Simulation summary

Within revPBE, Sc2BiTiO6 (R3) (remark: doubtful: the gap is so narrow that the bands may be crossed or inverted) is found to have a calculated band gap of 0.08 eV. Within GW (G0W0@LDA), rutile TiO2 (P4_2/mnm) (+3% axial strain in the [001] direction) is found to have a calculated band gap of 3.10 eV. Experiment gives unstrained TiO2 (rutile, P42/mnm) a band gap of 3.03 eV. kappa-Al2O3 (ε_biax = -1.2% in the (010) plane) was studied in rigid-ion Morse (force field), where its energy relative to the unstrained cell equals 3.300 meV/atom and its mean in-plane stress, positive in tension equals -5.071 GPa. Within PBEsol, a sheet of Sb4Se3Te3 is found to have an electron affinity of 4.92 eV. BAs (P6_3/mmc) (ε_biax = -1% in the (0001) plane) was studied in r²SCAN+rVV10, where its strain normal to the (0001) plane equals -0.072 %. hcp Ir (ε_biax = +2% in the (0001) plane) was studied in r2SCAN (remark: doubtful), where its mean Fermi velocity equals 4.848 10⁵ m/s and its energy relative to the unstrained cell equals 21.97 meV/atom. Within PBE, In4GaAlSb6 (P3m1) is found to have a formation energy of -0.11 eV/atom. Within PBE, Ni5RuFeMn (Pmm2) is found to have a magnetic moment of 0.93 μB/atom. Within r2SCAN, BiZn3 (I4/mmm) (using the Zn3Sn cell parameters) is found to have a mean distance to the nearest neighbour of 2.918 Å and a mean distance from the Bi site to its 12 nearest neighbours of 2.923 Å. Within LDA, GaP (P63/mmc) is found to have a density of states within about 0.2 eV of the Fermi level of 0.358 states/eV per atom and an energy relative to the zinc blende structure of 395.8 meV/atom. Within r2SCAN, V2AgSb3 (P-4m2) is found to have a density of states within about 0.2 eV of the Fermi level of 0.317 states/eV per atom, a spin polarisation near the Fermi level of -14.38 % and a largest spin moment on one atom of 1.320 μB. hexagonal La2O3 (P-3m1) (biaxially strained by +1.6% in the (0001) plane, cell otherwise fixed) was studied in r2SCAN, where its mean distance to the nearest neighbour equals 2.468 Å, its shortest distance from La to its first shell of neighbours equals 2.395 Å and its longest distance from La to its first shell of neighbours equals 2.759 Å. Ti2CaBaO6 (Amm2) (ε_biax = -0.5% in the (001) plane) was studied in r2SCAN, where its lattice constant a equals 7.779 Å, its lattice constant b equals 5.550 Å, its lattice constant c equals 5.636 Å, its density equals 5.037 g/cm³, its mean distance to the nearest neighbour equals 2.037 Å and its shortest distance from Ba to its first shell of neighbours equals 2.760 Å. IrGa2 (P4/mmm) was studied in rSCAN (remark: doubtful: it includes the strain energy of another functional's geometry), where its formation energy equals -0.35 eV/atom. Within r2SCAN, MoWS6 (P4/mmm) (remark: doubtful: it includes the strain energy of another functional's geometry) is found to have a formation energy of -0.06 eV/atom. Ti5HfN6 (P2/m) (ε_biax = -2.4% in the (001) plane) was studied in PBEsol, where its density of states within about 0.4 eV of the Fermi level equals 0.376 states/eV per atom, its energy relative to the unstrained cell equals 20.04 meV/atom and its mean in-plane stress, positive in tension equals -14.04 GPa.